## C22H15Cl2O6P (P1)
HSE results
computed Eg (direct): 4.63 eV
computed band gap including spin-orbit coupling: 4.61 eV

## sodium lead uranium selenide (Na2Pb2USe6) (C2/m)
r²SCAN+rVV10 results
computed Eg (direct): 0.75 eV
computed band gap including spin-orbit coupling: 0.56 eV

## plutonium fluoride (Pu2F5) (C2/c)
HSE results
computed Eg (direct): 1.52 eV

## cesium sodium scandium phosphide (Cs2NaScP2) (Ibam)
HSE results
computed Eg (direct): 2.32 eV
computed band gap including spin-orbit coupling: 1.92 eV

## bismuth niobium oxide (BiNbO4) (C2/c)
GW (G₀W₀@r²SCAN) results
computed Eg (direct): 4.00 eV
QP renormalization factor Z_VBM: 0.77
CBM quasiparticle weight Z: 0.78
computed band gap including spin-orbit coupling: 3.66 eV
computed spin-orbit-corrected direct band-gap energy: 3.74 eV
experiment: BiNbO4 (phase not stated): band gap 2.6 eV; BiNbO4 (P-1): optical gap 3.36 eV (at an unstated temperature, by diffuse reflectance, on a polycrystal)

## CaSe4Br6 (P-1)
r²SCAN+rVV10 results
computed Eg (direct): 1.79 eV

## Au(O2)F4 (P-1)
HSE results
computed Eg (direct): 1.30 eV

## bismuth titanium oxide (Bi4Ti3O12) (I4/mmm)
GW (G₀W₀@r²SCAN) results
computed Eg (direct): 3.46 eV
QP renormalization factor Z_VBM: 0.73
CBM quasiparticle weight Z: 0.82
computed band gap including spin-orbit coupling: 2.16 eV
computed spin-orbit-corrected direct band-gap energy: 2.99 eV
experiment: Bi4Ti3O12 (orthorhombic layered perovskite (Aurivillius), Aea2): band gap 3.33 eV (powder, UV-vis diffuse reflectance spectroscopy)

## LaMgMnSnO6 (Pc)
HSE results
computed Eg (direct): 3.00 eV
computed band gap including spin-orbit coupling: 3.00 eV

## InGeNbO6 (P4_2nm)
HSE results
computed Eg (direct): 3.72 eV
computed band gap including spin-orbit coupling: 3.72 eV

## cesium potassium phosphide (CsK2P2) (C2/m)
HSE results
computed Eg (direct): 0.18 eV

## barium neptunium technetium oxide (BaNpTcO6) (P312)
r²SCAN results
computed Eg (direct): 1.23 eV
computed band gap including spin-orbit coupling: 0.99 eV

## Cs-Rb-Tl-Bi compound CsRb2TlBi2 (Ibam)
r²SCAN+rVV10 results
computed Eg (direct): 0.28 eV
computed band gap including spin-orbit coupling: 0.00 eV

## K3Mn2Br5Cl2 (I4/mmm)
HSE results
computed Eg (direct): 4.84 eV

## YPSe4 (P-1)
r²SCAN+rVV10 results
computed Eg (direct): 1.52 eV

## RbEu(NH2)3 (C2/c)
HSE results
computed Eg (direct): 0.55 eV

## sodium scandium fluoride (NaScF4) (P3_1)
HSE results
computed Eg (direct): 8.85 eV
computed band gap including spin-orbit coupling: 8.82 eV

## strontium nickel tantalum oxide (Sr2NiTaO6) (I4/m)
HSE results
computed Eg (direct): 1.54 eV

## strontium aluminum technetium oxide (SrAlTcO5) (C2/c)
HSE results
computed Eg (direct): 1.27 eV

## chalcopyrite AgInS2 (I-42d)
HSE results
computed Eg (direct): 1.47 eV
computed band gap including spin-orbit coupling: 1.46 eV
experiment: band gap 1.87 eV (300 K), band gap 1.87 eV (tetragonal chalcopyrite)

## lutetium copper oxide (Lu2CuO4) (I4/mmm)
HSE results
computed Eg (direct): 3.31 eV

## Fe3Cr2Sn(PO4)6 (P1)
HSE results
computed Eg (direct): 1.75 eV

## Ca4Ni5Te3O18 (C2/c)
r²SCAN+U results
computed Eg (direct): 2.64 eV
computed band gap including spin-orbit coupling: 2.61 eV

## silver bismuth palladium sulfide (AgBiPdS3) (P2_12_12_1)
HSE results
computed Eg (direct): 1.53 eV
computed band gap including spin-orbit coupling: 1.39 eV
computed spin-orbit-corrected direct band-gap energy: 1.39 eV